AgMgBO3 (P6_3/mmc, no. 194)
functional: MACE-MPA-0 (machine-learned potential)
E_f: -2.03 eV atom⁻¹

matlockite-type LaOI
functional: PBE+D3(BJ)
remark: doubtful: the result may have an error that comes from the set-up or the analysis
me*: 1.11 m_0

ZnF2 (Pbcn, no. 60)
functional: r2SCAN+D4
average volume per atom: 11.2 A^3/atom
measured: ZnF2 (P42/mnm): volume = 11.56 Å³/atom (diffraction)

BiCl (C2/m, no. 12)
functional: rev-vdW-DF2
directionally averaged hole effective mass (harmonic mean): 0.273 m_0

W2Mo2S5Te3 (Cm)
functional: PBE+D3(BJ)
average volume per atom: 20.8 A^3/atom

Co2InAlO5 (P6_3/mmc, no. 194)
functional: DFT (r2SCAN)
max. atomic spin moment ms: 2.650 μ_B

Ba2TiRuO6 (P4/mmm, no. 123)
functional: PET-OMat-S (machine-learned potential)
average volume per atom: 13.2 A^3/atom

In2GaAlSe6 (P-6m2, no. 187)
functional: DFT (r2SCAN)
bulk modulus K: 66 GPa